Compound & Symmetry & Case & Method & Formation energy [eV/atom] & expt. \\
\hline
LaHf3As4 & P63/mmc & - & r2SCAN+rVV10 & -1.31 & - \\
Ni2Be17 & R-3m & - & r2SCAN & -0.04 & - \\
TiCr2In & P42/mmc & no spin & r2SCAN & 0.38 & - \\
Sc2IrO5 & Cc & - & r2SCAN & -2.68 & - \\
Cu3Be2O5 & P-4m2 & - & r2SCAN+U & -1.68 & - \\
CaYNiF7 & P21 & - & r2SCAN+U & -3.73 & - \\
CaTcSiO5 & C2/c & - & r2SCAN & -2.67 & - \\
Ti4CO2 & R-3m & - & r2SCAN+rVV10 & -2.00 & - \\
LiCrTe2 & Fd-3m & - & r2SCAN+rVV10 & -0.71 & - \\
Fe4NiPt2 & I4/mmm & - & r2SCAN & -0.18 & - \\
CuNiPtO4 & P4122 & - & r2SCAN+U & -0.88 & - \\
WZ GaAs & - & - & r2SCAN+rVV10 & -0.43 & GaAs (F-43m): formation enthalpy = -71 kJ/mol (298 K) \\
KFeO2 & Pna21 & - & r2SCAN+U & -1.72 & KFeO2 (Pbca): formation enthalpy = -691 kJ/mol (298 K, thermochemical tables) \\
LaTbO3 & Pnma & no spin & r2SCAN+U & -3.84 & - \\
NbRuS4 & Pnma & - & r2SCAN+rVV10 & -0.79 & - \\
CaAlC2 & P21/m & - & r2SCAN+rVV10 & -0.24 & - \\
Nb3V2Ge & Fd-3m & - & r2SCAN & -0.17 & - \\
HgReCl6 & P-31c & - & r2SCAN+rVV10 & -0.89 & - \\
Ga3Al5O12 & P-1 & - & r2SCANh & -2.87 & - \\
NaAlTe2 & P3121 & - & r2SCAN & -0.78 & - \\
CsKAuBi & Ama2 & - & r2SCAN+rVV10 & -0.50 & - \\
YFe & Cmcm & - & r2SCAN & 0.12 & - \\
Y2Se3 & Immm & no spin & r2SCAN+rVV10 & -2.18 & - \\
Sc2TeO6 & P-31c & no spin & r2SCAN+rVV10 & -2.68 & - \\